orthorhombic Ti2V4Pd3 (Fmm2)
functional: DFT (r2SCAN)
density of states within about 0.4 eV of the Fermi energy: 1.318 states/eV per atom
alloy formation enthalpy from the I4/mmm parent compounds Ti2Pd and V2Pd: 24.03 meV per atom

MgScCu2Ga2 (P-3m1)
functional: SOGGA
density of states within about 0.4 eV of the Fermi energy: 0.418 states/eV per atom

hexagonal NbAu2 (P6/mmm), substitutional Zn impurity at the Nb site, 1 of 9 replaced
functional: r2SCAN+SOC
remark: doubtful
ΔE_sub: 1.08 eV

monoclinic Cu2I3 (Cc)
functional: DFT (PBEsol)
density of states within about 0.4 eV of the Fermi energy: 0.778 states/eV per atom

orthorhombic Pd3Sb2 (Ibam)
functional: MACE-MPA-0 (machine-learned potential)
mean atomic volume: 19.4 Å³ per atom

rhombohedral Ti3Hf2C2N3 (R-3m), substitutional Sn impurity at the Hf site, 1 of 8 replaced
functional: hybrid DFT (HSE06)
ΔE_sub: 6.45 eV

monoclinic Zr2Ta3Ge4 (P21/c)
functional: DFT (r2SCAN)
density of states within about 0.4 eV of the Fermi energy: 0.340 states/eV per atom

orthorhombic GdTi2Ir2 (Fmmm)
functional: hybrid DFT (HSE06)
mean atomic volume: 19.2 Å³ per atom

Hf2TaSe3Te3 (P3m1), neutral Se vacancy (site 2 of 3), 36-atom cell, from the pure elements
functional: PET-OMat-S (machine-learned potential)
remark: doubtful: it includes the strain energy of another functional's geometry
energy of formation: 3.46 eV

trigonal LaPdZn (P31m), substitutional Hf impurity at the La site, 1 of 9 replaced
functional: HISS
density of states within about 0.4 eV of the Fermi energy: 0.558 states/eV per atom

beta-GaSe, substitutional vanadium impurity at the Ga site, 1 of 16 replaced
functional: rVV10
calculated largest spacing between adjacent energy levels near the Fermi level: 0.441 eV
calculated gap between the highest occupied and lowest unoccupied levels: 0.441 eV
lab value: undoped GaSe (P63/mmc): band gap = 2.0 eV

V2WB6 (P6/mmm), (10-10) surface, 13.6 Å film
functional: DFT (PBEsol)
remark: doubtful
density of states within about 0.2 eV of the Fermi energy: 0.416 states/eV per atom

orthorhombic Y2Al3 (Cmcm)
functional: DFT (r2SCAN)
formation energy: -0.52 eV atom⁻¹

triclinic HfNiZn11 (P-1), neutral interstitial C atom, 26-atom simulation cell, with respect to the elemental phases
functional: hybrid DFT (HSE06)
remark: doubtful: it includes the strain energy of another functional's geometry
energy of formation: 1.99 eV

zinc-blende BeS, substitutional Br impurity at the S site, with 3.7% bromine
functional: DFT (r2SCAN)
unit-cell parameter a: 4.881 Å
average distance from the dopant site to its 4 nearest neighbors: 2.360 Å
per-atom volume change ΔV/V_0: 0.772 %

MnFe3Co (Imm2), (010) surface, 5.2 Å film
functional: DFT (PBEsol)
E_vac − E_F: 4.88 eV

hexagonal Hf6PtP2 (P-62m)
functional: hybrid DFT (HSE06)
calculated bandgap energy: 0.00 eV

monoclinic Co2P (Cm)
functional: DFT (r2SCAN)
total magnetic moment per cell: 10.48 Bohr magnetons
maximum spin magnetic moment on a single atom: 1.333 Bohr magnetons

Ag2Al (P4/nmm)
functional: hybrid DFT (HSE06)
remark: doubtful
density of states within about 0.4 eV of the Fermi energy: 0.323 states/eV per atom

monoclinic HfNb2Mo8(110) surface (C2/m), d_slab = 9.3 Å
functional: DFT (r2SCAN)
density of states within about 0.2 eV of the Fermi energy: 0.903 states/eV per atom

h-YInO3, substitutional P impurity at the O site (site 3 of 4), 1 of 18 replaced
functional: v2-sregTM
total magnetic moment per cell: 1.061 Bohr magnetons
maximum spin magnetic moment on a single atom: 0.312 Bohr magnetons

rhombohedral Mg4Au2Sn (R-3m), neutral vacancy on the Sn sublattice, 28-atom simulation cell, with respect to the elemental phases
functional: SevenNet-l3i5 (machine-learned potential)
energy of formation: -0.05 eV

monoclinic TiCu2Al3 (Pm), neutral vacancy on the Cu sublattice (11-fold site), 24-atom simulation cell, with respect to the elemental phases
functional: rVV10
remark: doubtful: it includes the strain energy of another functional's geometry
energy of formation: 1.35 eV

tetragonal Y2Pt3CuGa4 (P-4m2), neutral Cu-on-Pt antisite (5-fold site), 30-atom simulation cell, with respect to the elemental phases
functional: BEEF-vdW
remark: doubtful: it includes the strain energy of another functional's geometry
energy of formation: 1.15 eV